Calculated properties

crystal, symmetry, expt., functional, average electron effective mass [m_0]
Ge₂P₂Se₆, "R3̄, #148", -, r2SCAN+rVV10, 0.43
TlLuS2, R-3m, -, DFT (r2SCAN), 0.80
Ba2ZnTeO6, Fm-3m, -, DFT (r2SCAN), 0.25
La₃GeI₅, "P2₁/m, #11", -, DFT (r2SCAN), 0.41
SrCdHfSnO6, R3, -, DFT (r2SCAN), 0.36
Na₂GeSeCl₂, "P2₁/m, #11", -, r2SCAN+rVV10, 0.26
MnAl₂Te₄ (manganese aluminum telluride), "I4̄, #82", -, r2SCAN+rVV10, 1.49
TaNbO4Cl2, P21/m, -, r2SCAN+rVV10, 0.54
Sr₃Mg₂Cu₂P₄ (strontium magnesium copper phosphide), "P3̄m1, #164", -, DFT-PBE, 0.69
LuRa₂SbO₆, "Fm3̄m, #225", -, DFT (r2SCAN), 0.34
Li-Y-Ni-Sn compound LiYNiSn, "F4̄3m, #216", -, r2SCAN+rVV10, 0.78
orthorhombic magnesium tin nitride, -, -, DFT (r2SCAN), 0.19
sodium antimony disulfide, "Pc, #7", -, DFT (r2SCAN), 0.43
Mg2Si, Fm-3m, electron mass 0.46 m_e (quoted from Madelung's handbook), DFT (r2SCAN), 0.29
Hg₅As₂I₄, "Cc, #9", -, r2SCAN+rVV10, 0.13
alpha-copper gallium oxide, -, -, DFT (r2SCAN), 0.50